DFT results

Compound, Symmetry, System, Method, Computed E_g (direct) [eV], measured
rhombohedral Zn3Hg2Se4Te, "R3m, #160", -, r2SCANh, 0.687, -
monoclinic SnGeSe4, "C2/m, #12", +0.75% (100) biaxial strain, HSE06+D3(BJ), 1.032, -
trigonal Al3PSb2, "P3m1, #156", -, r2SCAN0, 1.910, -
rhombohedral KHI2, "R-3m, #166", -, GGA-PBEsol, 3.895, -
CdMgSSe, Pmm2, -, SG4, 1.613, -
rhombohedral AuK2F, "R-3m, #166", at the lattice parameters of Rb2AuF, vdW-DF2, 2.749, -
anatase-type ZrO2, I41/amd, -, CAM-B3LYP, 9.032, "ZrO2 (monoclinic, P21/c): smallest direct gap 5.3 eV (electron energy loss spectroscopy)"
cubic TaLi3Se4, "P-43m, #215", -, rSCAN, 3.201, -
tetragonal ZnSiN2, "I-42d, #122", -, CAM-B3LYP, 8.011, -
B7P2Bi3Sb2, R3m, -, TASK, 0.237, -
tetragonal B3N2P, "I-4m2, #119", -, GGA-PBEsol, 1.469, -
BaSrCa2Si2, Pmn21, -, HLE17, 0.649, -
BaHfP2O8, C2/m, "+1.5% uniaxial strain along [001], other dimensions held", HSE, 6.859, -
hexagonal BeNaN, "P6_3/mmc, #194", -, AK13, 3.185, -
rhombohedral NiCaF6, "R-3, #148", -, HSE, 4.367, -
hexagonal GeSi3, "P-6m2, #187", -, HSE, 1.435, -